{"formula": "NiFBr", "sg": "R3m, no. 160", "xc": "rev-vdW-DF2", "atomic volume [Å³/atom]": 16.9}
{"formula": "In5GaAlN7", "sg": "R3m", "case": "-2.4% biaxial strain in the (0001) plane", "xc": "GFN1-xTB (tight binding)", "atomic volume [Å³/atom]": 15.4}
{"formula": "TiTa3Mo4", "sg": "Cmm2", "xc": "r²SCAN", "atomic volume [Å³/atom]": 16.6}
{"formula": "La2ScAlO6", "sg": "C2/m", "xc": "SevenNet-0 (machine-learned potential)", "atomic volume [Å³/atom]": 12.3}
{"formula": "ordered In0.5Ga0.25Al0.25Sb", "sg": "P-4m2, no. 115", "xc": "PBEsol", "atomic volume [Å³/atom]": 31.6}
{"formula": "V3Al9Ge", "sg": "P63/mmc, no. 194", "xc": "PBE", "atomic volume [Å³/atom]": 15.8}
{"formula": "WAg", "sg": "Pmma, no. 51", "xc": "EAM (force field)", "atomic volume [Å³/atom]": 17.4}
{"formula": "cobalt orthotellurate", "sg": "R-3, no. 148", "measured": "Co3TeO6 (C2/c): volume 11.28 Å³/atom (292 K, diffraction)", "xc": "PBEsol", "atomic volume [Å³/atom]": 10.8}